Simulation summary

Ti2CS in R3m, in the unit cell of Hf2CS by DFT-LDA (remark: doubtful: the average over energy may be far from the value at the Fermi level itself, and can even change the other way) => DOS within ~0.2 eV of E_F 0.240 states/eV per atom
1T-TaSe2 by r²SCAN+D3(BJ) => a-axis lattice constant 3.482 angstrom, cell parameter along the c axis 6.279 angstrom, density ρ 8.537 g/cm3, mean distance to the closest neighbouring atom 2.590 angstrom, shortest Ta–neighbor distance in the first coordination shell 2.590 angstrom, maximum first-shell bond length around tantalum 2.590 angstrom; vs expt.: a = 3.477, c = 6.272 Å (1T), density = 8.569 g/cm³ (1T)
Sr2Ga2Al in Immm by DFT (PBEsol) => E_form -0.35 eV per atom
RbYS2 in P63/mmc, +2.25% biaxial strain in the (10-10) plane by WC => V/N 27.4 A^3/atom; vs expt.: unstrained RbYS2 (R-3m): volume = 26.95 Å³/atom (302 K, diffraction)
Pt3S8 in R-3 by DFT (PBEsol) => wavenumber of the lowest-lying optical phonon at the Brillouin zone centre (negative if imaginary) 69.85 1/cm
InAl4P4N in R3m by DFT (PBEsol) => E_form -0.43 eV per atom
Cd2Mg3ZnTe6 in P1 by MACE-MPA-0 (machine-learned potential) => E_form -0.69 eV per atom
Na2LaBiS4 in P2/m by DFT (PBEsol) => v_t (polycrystal) 2.348 km/s, θ_D from elastic constants 268.7 K
LaYCo2Ge2Si4 in Amm2 by DFT (PBEsol) (remark: without LO-TO splitting) => ω_max(Γ) 415 1/cm
Ga4PAsSb2 in I-4 by PET-MAD-S 1.6 (machine-learned potential) => E_form -0.33 eV per atom
KAsF6 in R-3, uniaxially strained by -1.5% along [0001] by mTASK => calculated band-gap energy 8.26 eV
LiTiCu4 in F-43m, in the unit cell of LiZrCu4 by HSE06 hybrid DFT (remark: without LO-TO splitting) => ω_max(Γ) 324 1/cm